DFT results

Compound; Space group; Case; experiment; Method; Result
hcp Zn; P6_3/mmc; under 8 GPa; Zn (hexagonal, P63/mmc) at ambient pressure: bulk modulus = 70 GPa; PBEsol; incompressibility 121 GPa
fcc Li; -; (110) in-plane biaxial strain of +2.4%; unstrained Li (Im-3m): plasma energy = 6.4 eV (Drude fit to optical data); LDA; "electronic DOS in a window of about ±0.2 eV centered on the Fermi energy 0.499 states/eV per atom; average Fermi velocity 7.915 10⁵ m/s; free-carrier plasma energy averaged over all directions 6.526 eV; orientation-averaged ρλ product 9.678 10⁻¹⁶ Ω m²; mean in-plane stress σ∥ (positive = tensile) 0.632 GPa"
cubic CdSe; F-43m; -; CdSe (P63mc): volume = 28.05 Å³/atom (diffraction); PBEsol; cell volume per atom 28.2 Å^3/atom
ordered Sc0.5In0.5N; P4/mmm; (001) in-plane biaxial strain of -3%; -; r²SCAN; calculated band gap Eg 1.00 eV
Ti2TaWN2; P4mm; -; -; PET-OMat-S (machine-learned potential); cell volume per atom 12.5 Å^3/atom
HfTiNbN3; I4mm; -; -; r²SCAN; formation enthalpy -1.66 eV atom⁻¹
BeHfSi; P6_3/mmc; -; -; PBEsol; cell volume per atom 13.8 Å^3/atom
beta-Li3N; -; -3% uniaxial strain parallel to [1-100]; -; PBEsol; ⟨ε⊥⟩ 0.628 %
ordered Ta0.5Nb0.5; Pm-3m; -; Ta0.5Nb0.5 (alloy, Im-3m): Debye temperature = 239 K (calorimetric, T³ term of normal-state heat capacity); PET-OMat-S (machine-learned potential); "vL (polycrystal) 4.021 km/s; polycrystalline transverse sound velocity 1.209 km/s; Debye characteristic temperature from elastic data 155.7 K"
fcc Cu; -; -; electron–phonon coupling constant = 0.08 (femtosecond pump-probe reflectivity); r²SCAN; "λ 0.125; electron mean free path (EMFP) at 300 K 40.01 nm"
delafossite AgRhO2; -; -; -; PBE; lowest zone-center optical phonon frequency (negative if imaginary) 79.64 cm-1
HfTiSi4; F222; -; -; PET-OMat-S (machine-learned potential); cell volume per atom 15.3 Å^3/atom
anatase TiO2; I41/amd; -; smallest direct gap = 3.98 eV (anatase, experiment quoted from earlier work); HSE03; calculated lowest direct band-gap energy E_dir 3.619 eV
HfZrCSi; P4/mmm; -; -; MACE-MPA-0 (machine-learned potential); cell volume per atom 16.2 Å^3/atom
wurtzite BP; -; -; BP (sphalerite, F-43m): density = 2.97 g/cm³ (theoretical (X-ray) density); r²SCAN; "a 3.188 angstrom; cell parameter along the c axis 5.290 angstrom; ρ_calc 2.981 g/cc; average nearest-neighbor distance 1.957 angstrom; minimum distance from B to any other atom 1.957 angstrom"
fcc Pt; -; -; Poisson's ratio = 0.377 (cast), longitudinal speed of sound = 3.96 km/s (polycrystal, 293 K), transverse speed of sound = 1.76 km/s (polycrystal), Debye temperature = 233 K (calorimetric); PBEsol; "Hill-averaged Poisson ratio 0.394; vL (polycrystal) 4.186 km/s; polycrystalline transverse sound velocity 1.750 km/s; Debye characteristic temperature from elastic data 238.9 K"